First-principles data

- Co1 Cr1 Fe1 O4 [Imma, no. 74], neutral O-site vacancy (VO) (next to 1 Co, 2 Cr and 1 Fe), 28-atom supercell, elemental reference states: DFT-PBEsol (remark: not the ground state; doubtful) formation enthalpy 4.20 eV
- Zr4S7Se [Cm]: GW (G₀W₀@PBEsol) computed energy band gap 1.66 eV
- ordered Zr0.5Ti0.5I2 [Cm, no. 8], sheet, thickness 1 layer: r2SCAN+D3(BJ) average nearest-neighbor distance 2.859 angstrom, thickness between the outermost atoms 4.245 angstrom, unit cell dimension a 3.742 angstrom, length of lattice vector b 6.774 angstrom
- Rb2 S3 Si1 [C2/m, no. 12]: DD-RSH-CAM computed widest gap in the density of states around E_F 5.345 eV, computed energy of the lowest unoccupied state relative to the highest occupied state 5.345 eV
- Br2 Cl1 Rb1 (010) surface [Cm, no. 8], 5.1 Å thick film: DFT-HSE06 electron affinity χ 3.81 eV
- NaGaTe2 [I-42d], Ge substituting for Ga, 1 in 8: optB88-vdW (remark: doubtful: the moment doesn't fit the electron count, so bands are partly filled on this k-mesh) computed widest gap in the density of states around E_F 0.669 eV, computed energy of the lowest unoccupied state relative to the highest occupied state 0.000 eV
- Ta4Mo5 [I4/mmm], (110) surface, 13.6 Å film: DFT-r2SCAN density of states N(E) averaged over approximately E_F ± 0.2 eV 0.755 states/eV per atom
- As1 S2 Sn6 Te3 [C2/m, no. 12], substitutional Bi on the Sn site (BiSn) (site 1 of 2), 1 of 18 replaced: DFT-PBEsol density of states N(E) averaged over approximately E_F ± 0.4 eV 0.282 states/eV per atom
- At2 H4 Mg1 O2 [C2/m, no. 12], neutral O-site vacancy (VO), 36-atom supercell, elemental reference states: DFT-PBEsol formation enthalpy 3.75 eV
- Ga2 Te5 [I4/m, no. 87], substitutional Nb on the Te site (NbTe) (3-fold site), 1 of 20 replaced: DFT (LDA) (remark: doubtful: the moment doesn't fit the electron count, so bands are partly filled on this k-mesh) net spin magnetisation per cell 0.849 μB, highest spin moment of any atom 0.458 μB
- Cd2 Cu1 In1 S4 [Fmm2, no. 42]: DFT-PBEsol mass per unit volume 4.851 g/cm^3, average nearest-neighbor distance 2.374 angstrom, average nearest-neighbor distance around Cu (CN = 4) 2.292 angstrom
- As2 Ga1 In2 P1 [P1, no. 1], substitutional Ge on the P site (GeP), 1 of 6 replaced: DFT-r2SCAN energy of substitution 1.54 eV
- Fe1 O3 Sr2 [Immm, no. 71]: DFT-r2SCAN formation energy from the elements -2.48 eV atom⁻¹
- ordered Hf0.25Zr0.5Ti1.25N [Pmm2, no. 25], substitutional Sn on the Ti site (SnTi) (site 4 of 4), 1 of 15 replaced: r2SCAN+SOC density of states N(E) averaged over approximately E_F ± 0.4 eV 0.497 states/eV per atom
- Br1 Cl1 Pb1 [Pnma, no. 62], substitutional Bi on the Pb site (BiPb), 1 of 8 replaced: DFT (LDA) (remark: doubtful: it includes the strain energy of another functional's geometry) energy of substitution 2.48 eV
- monoclinic WP2 (110) surface, 8.7 Å thick film: DFT-HSE06 computed energy band gap 0.00 eV; vs measured: bulk WP2 (Cmc21): band gap = 0 eV (a metal, no gap)
- fluorite-type BaF2, neutral Ba interstitial (Ba_i), Ba-rich limit, 24-atom supercell: r2SCAN+D4 formation enthalpy 3.30 eV
- NaNiSO4F [C2/c], Ca substituting for Na, 1 in 4: r2SCAN+rVV10 (remark: not the ground state; doubtful: it includes the strain energy of another functional's geometry) energy of substitution -1.37 eV
- ordered Ba0.5Sr1.5ZrS2Te2 [Amm2, no. 38]: DFT-r2SCAN (remark: doubtful: the gap is so narrow that the bands may be inverted) effective mass of electrons 0.28 m0
- TiFeH [Pmma]: DFT-r2SCAN average nearest-neighbor distance 1.865 angstrom, average nearest-neighbor distance around Ti (CN = 4) 2.127 angstrom
- Bi1 Ca5 Si2 [Fmmm, no. 69], neutral Bi antisite on the Ca site (BiCa) (9-fold site), calculated in a cell of 32 atoms: DFT-r2SCAN density of states N(E) averaged over approximately E_F ± 0.4 eV 0.289 states/eV per atom
- ordered ZrAuAl0.5Ga0.5 [P-4m2, no. 115]: DFT-HSE06 mass per unit volume 9.072 g/cm^3, average nearest-neighbor distance 2.711 angstrom, average nearest-neighbor distance around Ga (CN = 4) 2.726 angstrom, average nearest-neighbor distance around Al (CN = 4) 2.703 angstrom
- Al3 Zr5 (101) surface [I4/mcm, no. 140], 4.8 Å thick film: DFT-PBEsol workfunction 3.81 eV; vs measured: Al3 Zr5 (phase not stated): work function = 3 eV (1550 K, approximate)
- Cd2 Rb2 S1 Se2 (110) surface [C2/m, no. 12], 4.1 Å thick film: r2SCAN+D3(BJ)-ATM IP 4.45 eV